Simulation summary

Pd3PtSn4 (Pm) was studied in DFT (LDA) (remark: doubtful: it includes the strain energy of another functional's geometry), where its E_f equals -0.58 eV per atom.
Within DFT-HSE06, orthorhombic Nb₅Si (Cmmm) is found to have an electronic density of states near the Fermi level (within about 0.2 eV) of 0.515 states/eV per atom.
monoclinic RbKAuAs (P2₁/m) was studied in r2SCAN+D3(BJ)-ATM (remark: doubtful), where its one-third of the trace of the high-frequency dielectric tensor equals 6.334 and its direction-averaged n(0) equals 2.517.
monoclinic Ge₃S₅Se (Cm) was studied in PET-MAD-S 1.6+D3(BJ) (machine-learned potential), where its lowest optical phonon frequency at Γ (imaginary shown as negative) equals 76.27 cm⁻¹.
tetragonal ZrTiPt (P4/nmm) was studied in DFT-HSE06, where its electronic density of states near the Fermi level (within about 0.2 eV) equals 0.428 states/eV per atom, its Voigt–Reuss–Hill shear modulus equals 60.46 GPa, its polycrystalline Young's modulus (Hill) equals 160.9 GPa, its C11 equals 250.2 GPa, its C12 equals 106.6 GPa and its C13 equals 139.3 GPa.
Within MACE-MPA-0 (machine-learned potential), CrMnAl (I4mm) is found to have a Voigt–Reuss–Hill shear modulus of 98.92 GPa, a polycrystalline Young's modulus (Hill) of 243.4 GPa, a C11 of 267.8 GPa, a C12 of 91.47 GPa, a C13 of 95.92 GPa and a C33 of 251.6 GPa.
Within DFT-HSE06, orthorhombic Y₃Au₃Ag₃Al₂Ga (Imm2) (+1.2% axial strain in the [001] direction) is found to have a calculated bandgap of 0.00 eV.
Within DFT (LDA), tetragonal BaCoNiSb₂ (I-4m2) is found to have a magnetic moment per atom of 0.14 μB/atom.
Within optB88-vdW, orthorhombic LaIr₂B₂ (Fddd) is found to have a mean atomic volume of 15.6 A^3/atom.
Measurements on Nb3In (Pm-3n) find a volume of 18.64 Å³/atom (diffraction). Within DFT-r2SCAN, orthorhombic Nb₃In (Cmmm) is found to have a mean atomic volume of 18.9 A^3/atom.
cubic CrFe₄Pt (F-43m) was studied in r2SCAN+rVV10, where its electronic density of states near the Fermi level (within about 0.2 eV) equals 0.698 states/eV per atom, its spin polarization near EF equals -27.20 % and its largest on-site spin moment equals 3.396 μ_B.
trigonal IrPt₂Al₂ (P-3m1) (external pressure of 20 GPa) was studied in sX-LDA, where its mean atomic volume equals 13.4 A^3/atom.